{"compound": "ZrCrSe4", "space_group": "P2/m", "method": "SCAN", "magnetic moment [μB/atom]": 0.40}
{"compound": "Gd4SnPTe2", "space_group": "Imma, #74", "system": "ordering with C2/m symmetry, 62% of pairs unlike", "method": "HSE06", "magnetic moment [μB/atom]": 3.54}
{"compound": "RuNi2Pt2Pd", "space_group": "P4/mmm", "system": "+2% biaxial strain in the (001) plane, other dimensions held", "method": "WC", "magnetic moment [μB/atom]": 0.24}
{"compound": "Fe6BN2", "space_group": "P-31m", "system": "at 15 GPa", "method": "optB86b-vdW", "magnetic moment [μB/atom]": 0.89}
{"compound": "L21 ZrCo2Sn", "method": "GGA-PBEsol", "magnetic moment [μB/atom]": 0.50, "experiment": "saturation moment per atom = 0.45 μB (polycrystal, SQUID magnetometry)"}
{"compound": "Ta3VO8", "space_group": "I-42m", "method": "HISS", "magnetic moment [μB/atom]": 0.33}
{"compound": "Zn2MnPN4", "space_group": "Amm2, #38", "method": "WC", "magnetic moment [μB/atom]": 0.00}
{"compound": "plutonium iridium boride PuIr3B2", "space_group": "P6/mmm, #191", "system": "under biaxial strain of +2.4% in the (0001) plane", "method": "LDA", "magnetic moment [μB/atom]": 0.86}
{"compound": "C14H8CuN6O2", "space_group": "P-1, #2", "system": "under 3 GPa pressure", "method": "rVV10", "magnetic moment [μB/atom]": 0.03}
{"compound": "intermetallic Hf4FeZn3", "space_group": "P4/mmm, #123", "system": "AFM, alternating (110) planes", "method": "GGA-PBEsol", "magnetic moment [μB/atom]": 0.00}
{"compound": "intermetallic ErZrCo2", "space_group": "Fm-3m, #225", "system": "under biaxial strain of +3% in the (110) plane", "method": "r²SCAN", "remark": "doubtful: the run may have ended in a false, metastable or unconverged electronic or spin state", "magnetic moment [μB/atom]": 1.08}
{"compound": "delafossite CuMnO2", "space_group": "R-3m, #166", "method": "GGA-PBEsol", "magnetic moment [μB/atom]": 1.00}
{"compound": "Au5Co", "space_group": "Cmmm", "method": "GGA-PBEsol", "magnetic moment [μB/atom]": 0.28}
{"compound": "lithium chromium bromide Li2CrBr5", "space_group": "Cm, #8", "method": "HSE06", "magnetic moment [μB/atom]": 0.00}
{"compound": "In2Ga2ZnCuO8", "space_group": "Pm, #6", "system": "-2% uniaxial strain parallel to [010]", "method": "GGA-PBEsol", "magnetic moment [μB/atom]": 0.07}
{"compound": "Mn2GeBr6", "space_group": "P-31m, #162", "system": "ordering with P-31m symmetry, 67% of pairs unlike", "method": "HSE06", "magnetic moment [μB/atom]": 1.11}